Bi2MgSnO6 in P4/mmm was studied in PBEsol+D3(BJ) (remark: doubtful: the gap is so narrow that the bands may be inverted), where its hole effective mass (harmonic mean over directions) equals 1.436 mₑ.
Within r²SCAN+D4, Cs2SiTe4 in P-1 is found to have a calculated smallest direct gap of 1.534 eV.
Ge1 N4 Sn2 in P2$_1$/m (shear strain of +3.6% between the [100] and [010] directions) was studied in r²SCANh, where its calculated smallest direct gap equals 1.715 eV.
Within rVV10, Mg6LuSc in P-6m2 (+3.6% shear strain between [11-20] and [0001]) is found to have a N(E) within ~0.2 eV of E$_F$ of 0.867 states/eV per atom, an E$_{strain}$ of 1.686 meV atom⁻¹ and a shear stress component of 0.665 GPa.
Br1 K1 in Pm$\bar{3}$m (under 8 GPa) was studied in rSCAN, where its calculated smallest direct gap equals 5.603 eV. Experiment gives Br1 K1 (Fm-3m) at ambient pressure a band gap of 7.5 eV.
Within DFT-LDA, Al1 O3 Y1 in P3m1 is found to have an effective mass of electrons of 0.39 mₑ.
Ba2 O6 Ti1 Zr1 in Amm2 (+1% isotropic strain within the (100) plane) was studied in DFT (PBE), where its E$_{strain}$ equals 1.752 meV atom⁻¹ and its average in-plane normal stress (+ tensile, − compressive) equals 1.910 GPa.
alpha-WC (in the WN lattice) was studied in PET-OMat-S (machine-learned potential), where its C44 equals 263.0 GPa, its Poisson's ratio ν$_H$ in the Hill approximation equals 0.223, its longitudinal sound velocity v$_l$ (polycrystalline) equals 7.013 km s⁻¹, its v$_t$ (polycrystal) equals 4.188 km s⁻¹ and its θ$_D$ from elastic constants equals 633.0 K. As measured, unstrained WC (P-6m2) has a C44 of 328 GPa (single crystal, ultrasonic pulse-echo), a Poisson's ratio of 0.22 (298 K), a longitudinal speed of sound of 6655 m/s, a transverse speed of sound of 4.4 km/s (ceramic, 98.5% dense, sound velocity measurement) and a Debye temperature of 617 K (from elastic constants, per gram-atom basis, average or preferred value).
Al1 Ga1 P1 Sb1 in P3m1 (shear strain of +2.25% between the [1$\bar{1}$00] and [0001] directions) was studied in DFT (PBEsol), where its E$_{strain}$ equals 1.055 meV atom⁻¹ and its shear stress component equals 0.611 GPa.
Within revPBE, B27 TiSi (+0.75% isotropic strain within the (001) plane) is found to have a N(E) within ~0.2 eV of E$_F$ of 0.310 states/eV per atom.
Within WC, Mo1 O6 W1 in Cmm2 (remark: doubtful) is found to have an effective mass of electrons of 0.41 mₑ.
Within DFT (PBEsol), Sc3AlO6 in Cm is found to have a hole effective mass (harmonic mean over directions) of 2.342 mₑ.